Simulation summary

MgPtIn (space group F4̄3m, #216) / optPBE-vdW (remark: without LO-TO splitting) / highest phonon wavenumber at q = 0 (without LO–TO splitting): 219 1/cm
CoPt4Cd (space group P4/mmm) / AM05 / net magnetization: 0.46 Bohr magnetons per atom
ordered LaSe₀.₅S₁.₅ (space group Imm2, #44) / DFT-r2SCAN / me*: 0.49 mₑ
Hf4Au4In3Ga (space group P-43m) / DFT (LDA) (remark: doubtful: it includes the strain energy of another functional's geometry) / formation energy: -0.50 eV atom⁻¹
HgI (space group Cmme) / optB86b-vdW (remark: without LO-TO splitting) / highest phonon wavenumber at q = 0 (without LO–TO splitting): 123 1/cm; vs experiment: HgI (I4/mmm): highest zone-centre phonon = 194 cm⁻¹ (Raman and infrared spectroscopy)
K₂ZrBr₅I (space group I4mm, #107) / GW (G0W0 from PBE) / theoretical energy gap: 4.52 eV
Ga₂Al₃As₄Sb (space group R3m, #160) / DFT-PBEsol (remark: without LO-TO splitting) / highest phonon wavenumber at q = 0 (without LO–TO splitting): 374 1/cm
Sn2GeSi (space group Pmm2), -0.75% uniaxial strain along [010] / BLYP / theoretical energy gap: 0.00 eV